Simulation summary

r2SCAN gives MgPd7Au4 (space group No. 2) a calculated band gap including spin-orbit coupling of 0.00 eV.
r2SCAN predicts that La2CuSn3 (space group Cm) has a calculated band gap including spin-orbit coupling of 0.00 eV.
HSE06 predicts that PdBiSb (space group No. 129) has a calculated band gap including spin-orbit coupling of 0.00 eV.
r2SCAN gives VIr (space group No. 63) a calculated band gap including spin-orbit coupling of 0.00 eV.
r2SCAN gives Th2Rh3IrSi4 (space group No. 115) a calculated band gap including spin-orbit coupling of 0.00 eV.
r2SCAN predicts that GdPdAuSi2 (space group I-4m2) has a calculated band gap including spin-orbit coupling of 0.00 eV.
HSE06 predicts that Tl3BiPo (space group No. 11) has a calculated band gap including spin-orbit coupling of 0.00 eV.
r2SCAN predicts that Cr2Co5Ir (space group No. 38) has a calculated band gap including spin-orbit coupling of 0.00 eV.
r2SCAN gives Ca3Ir4Ge4 (space group No. 217) a calculated band gap including spin-orbit coupling of 0.00 eV. Experiment gives Ca3Ir4Ge4 (I-43m) a band gap of 0 eV (metallic, no gap).
r2SCAN gives Pt3Bi2 (space group No. 72) a calculated band gap including spin-orbit coupling of 0.00 eV.
r2SCAN gives FeB-type YbAg a calculated band gap including spin-orbit coupling of 0.00 eV.
r2SCAN gives ordered W0.5Mo0.5Ni3 (space group No. 25) a calculated band gap including spin-orbit coupling of 0.00 eV.
r2SCAN predicts that Ir2NbAl (space group P4/mmm) has a calculated band gap including spin-orbit coupling of 0.00 eV.
r2SCAN gives Ba6PtZn2 (space group No. 14) a calculated band gap including spin-orbit coupling of 0.00 eV.
r2SCAN gives Nb2PdPt6 (space group No. 12) a calculated band gap including spin-orbit coupling of 0.00 eV.
HSE06 gives LaY3Sb4 (space group No. 65) a calculated band gap including spin-orbit coupling of 0.00 eV.
r2SCAN predicts that Pt6Cu5In (space group No. 10) has a calculated band gap including spin-orbit coupling of 0.00 eV.
r2SCAN predicts that FePd3Au2 (space group No. 65) has a calculated band gap including spin-orbit coupling of 0.00 eV.
r2SCAN predicts that YIr5Si2 (space group No. 71) has a calculated band gap including spin-orbit coupling of 0.00 eV.
r2SCAN predicts that NiRh2Te4 (space group C2/m) has a calculated band gap including spin-orbit coupling of 0.00 eV.
r2SCAN predicts that NiAu2Ga2 (space group P21/m) has a calculated band gap including spin-orbit coupling of 0.00 eV.
r2SCAN gives SrCmN2 (space group No. 166) a calculated band gap including spin-orbit coupling of 0.00 eV.
HSE06 gives Na4ZnU3N8 (space group R-3m) a calculated band gap including spin-orbit coupling of 2.12 eV.
r2SCAN gives Mg8Ag6Sn (space group No. 148) a calculated band gap including spin-orbit coupling of 0.00 eV.
r2SCAN predicts that MgAu5In2 (space group No. 139) has a calculated band gap including spin-orbit coupling of 0.00 eV.
r2SCAN predicts that Cu2ZrTe2S (space group C2/m) has a calculated band gap including spin-orbit coupling of 0.00 eV.
r2SCAN predicts that TiTaGe (space group No. 189) has a calculated band gap including spin-orbit coupling of 0.00 eV.
HSE06 predicts that AuIn2Se (space group No. 36) has a calculated band gap including spin-orbit coupling of 0.00 eV.
r2SCAN predicts that Np4Ru7Ge6 (space group No. 229) has a calculated band gap including spin-orbit coupling of 0.00 eV.
HSE06 predicts that BaBi15Ti12O48 (space group No. 1) has a calculated band gap including spin-orbit coupling of 0.83 eV.
r2SCAN gives Ti2Ni3Pt3 (space group Pmmm) a calculated band gap including spin-orbit coupling of 0.00 eV.
r2SCAN gives BiAlS2 (space group No. 15) a calculated band gap including spin-orbit coupling of 0.00 eV.